According to r²SCAN0, ScLiSTe (Pmm2, #25) ((001) in-plane biaxial strain of -2%) (remark: doubtful: the step to a band edge, which was taken from another method's bands, may not hold here) has a computed bandgap energy of 1.51 eV. At the DFT-LDA level, SnInAgCu (P3m1, #156) shows a mean atomic volume of 20.1 A^3/atom. According to DFT (PBE), lithium hydride (Fm-3m, #225) ((111) in-plane biaxial strain of -3.6%) has a mean atomic volume of 7.6 A^3/atom. When unstrained LiH (Fm-3m) is measured, the volume is 8.16 Å³/atom (diffraction). At the SevenNet-0 (machine-learned potential) level, ordered In0.25Ga0.75As0.5Sb0.5 (Cmm2, #35) ((001) in-plane biaxial strain of +1%) (remark: without LO-TO splitting) shows a highest-frequency Γ mode without LO–TO splitting of 194 cm⁻¹. At the LDA+U level, scacchite (MnCl2) (R-3m) (remark: not the ground state) shows a harmonic average of the effective mass of holes over crystal directions of 1.230 mₑ and a maximum atom-resolved spin moment of 4.626 μB. At the DFT (PBEsol) level, PbV3 (P6_3/mmc, #194) shows a computed bandgap energy of 0.00 eV. Experimentally, PbV3 (A15, Pm-3n) has a band gap of 0 eV (a metal, no gap). At the PBE0@PBE level, AlInO3 (R3c, #161) ((0001) in-plane biaxial strain of +1.5%) shows a computed smallest valence-to-conduction band gap at the same k-point of 4.356 eV. According to DFT-LDA, Sr2HfSiO6 (Fm-3m) (remark: doubtful: it includes the strain energy of another functional's geometry) has an enthalpy of formation of -3.59 eV per atom. At the B3LYP level, zinc arsenide (Ia-3, #206) ((001) in-plane biaxial strain of +1%) (remark: doubtful: the step to a band edge, which was taken from another method's bands, may not hold here) shows a computed bandgap energy of 0.79 eV. In the lab, unstrained Zn3As2 (I41/acd) shows a band gap of 1.0 eV. According to GFN1-xTB (tight binding), W4Se7Te (P3m1) (-3.6% biaxial strain in the (0001) plane, other dimensions held) (remark: without LO-TO splitting) has a highest-frequency Γ mode without LO–TO splitting of 324 cm⁻¹. According to PET-MAD-S 1.6 (machine-learned potential), GaAg2Ba (R-3m, #166) (+1.5% (0001) biaxial strain, out-of-plane dimension fixed) has a strain energy per atom of 5.649 meV atom⁻¹ and a mean in-plane stress σ∥ (positive = tensile) of 2.179 GPa. According to MACE-MPA-0 (machine-learned potential), Sr3ZrTi2O9 (P4/mmm) (+2.4% biaxial strain in the (001) plane, other dimensions held) has a strain energy per atom of 17.39 meV atom⁻¹ and a mean in-plane stress σ∥ (positive = tensile) of 8.289 GPa. At the DFT (PBEsol) level, omeiite (OsAs2) (Pnnm, #58) (+1.5% (010) biaxial strain, out-of-plane dimension fixed) (remark: without LO-TO splitting) shows a highest-frequency Γ mode without LO–TO splitting of 313 cm⁻¹. According to DFT (PBEsol), A-type scandium oxide has a theoretical density of 4.215 g/cm3, a mean NN distance of 2.097 angstrom, a lattice parameter a of 3.362 angstrom, a c-axis lattice parameter of 5.550 angstrom and a Sc-site bond length averaged over the 7 nearest neighbours of 2.205 angstrom. In experiments on Sc2O3 (Ia-3), the density is 3.8 g/cm³. According to DFT (PBE), FeY2TbGe2 (Pnma, #62) has a lattice parameter a of 11.56 angstrom, a unit cell dimension b of 4.158 angstrom and a c-axis lattice parameter of 11.24 angstrom. At the DFT (r2SCAN) level, MoHfC2O8 (I-4m2, #119) (under 1.5 GPa) shows a computed bandgap energy of 0.40 eV.